{"formula": "Li3MnO4", "sg": "Pmn21", "xc": "r2SCAN+rVV10", "theoretical widest gap near the Fermi level [eV]": 1.857, "theoretical gap between filled and empty levels [eV]": 1.857}
{"formula": "(110)-oriented Ga2Mg surface", "sg": "I4/mmm", "case": "film 4.3 angstroms in thickness", "xc": "r2SCAN", "remark": "doubtful", "density of states within about 0.2 eV of the Fermi level [states/eV per atom]": 0.475}
{"formula": "(11-20)-oriented CoNi4Pt2 surface", "sg": "R3m", "case": "film 5.2 angstroms in thickness", "xc": "r2SCAN", "density of states within about 0.2 eV of the Fermi level [states/eV per atom]": 0.819, "spin polarisation near the Fermi level [%]": -54.36, "largest spin moment on one atom [μB]": 2.161}
{"formula": "(110)-oriented Pt8Ta surface", "sg": "I4/mmm", "case": "film 11.8 angstroms in thickness", "xc": "r2SCAN", "surface energy [J/m2]": 1.9}
{"formula": "AgBr5ClCsRu", "sg": "P1", "xc": "r2SCAN", "remark": "doubtful: it includes the strain energy of another functional's geometry", "energy of mixing from CsAgRuCl6 and CsAgRuBr6 in the P312 structure [meV/atom]": -5.597}
{"formula": "(100)-oriented Cu2Nb surface", "sg": "I4/mmm", "case": "film 4.1 angstroms in thickness", "xc": "PBEsol", "density of states within about 0.2 eV of the Fermi level [states/eV per atom]": 0.953}
{"formula": "(110)-oriented Pd5Pt4Zn surface", "sg": "Pmmm", "case": "film 9.0 angstroms in thickness", "xc": "r2SCAN", "density of states within about 0.2 eV of the Fermi level [states/eV per atom]": 1.431}
{"formula": "TiMoN2", "sg": "P63/mmc", "case": "neutral Ti-on-Mo antisite, 32-atom cell, from the pure elements", "xc": "rSCAN", "remark": "doubtful: it includes the strain energy of another functional's geometry", "formation energy [eV]": -2.6}
{"formula": "AuSb", "sg": "Fm-3m", "xc": "r2SCAN", "volume [Å³/atom]": 23}
{"formula": "Sb2Sr", "sg": "P21/m", "case": "Zr_Sr center, 1 of 8 replaced", "xc": "r2SCAN-L", "remark": "doubtful: it includes the strain energy of another functional's geometry", "substitution energy [eV]": 1.9}
{"formula": "AlMn", "sg": "Pm-3m", "case": "Fe_Mn center, 1 of 16 replaced", "xc": "LDA", "density of states within about 0.4 eV of the Fermi level [states/eV per atom]": 0.979, "spin polarisation near the Fermi level [%]": -70.25, "net spin moment of the cell [μB]": 27.27, "largest spin moment on one atom [μB]": 1.991}
{"formula": "BaClN3", "sg": "P21/m", "case": "N_Cl^{0} center, 30-atom cell, μ_i = μ_i(pure element)", "xc": "SevenNet-0 (machine-learned potential)", "formation energy [eV]": 6.4}
{"formula": "C14 Mn2Nb", "case": "V_Mn^{0} center (site 1 of 2), 36-atom simulation cell", "xc": "OFR2", "density of states within about 0.4 eV of the Fermi level [states/eV per atom]": 1.379}
{"formula": "(010)-oriented ordered HgSe0.2Te0.8 surface", "sg": "Cm", "case": "film 6.8 angstroms in thickness", "xc": "SevenNet-0+D3(BJ) (machine-learned potential)", "surface energy [J/m2]": 0.3}
{"formula": "(001)-oriented orthorhombic antiperovskite Ba3OSi surface", "case": "film 11.1 angstroms in thickness", "xc": "PBEsol", "theoretical band gap [eV]": 0.2, "measured": "bulk Ba3OSi (orthorhombic inverse perovskite, Pnma): band gap 0.62 eV (ceramic, 300 K, diffuse reflectance)"}
{"formula": "Ag3SnSr2Zn4", "sg": "P-4m2", "case": "V_Sr^{0} center, 30-atom cell, μ_i = μ_i(pure element)", "xc": "r2SCAN", "formation energy [eV]": 3.0}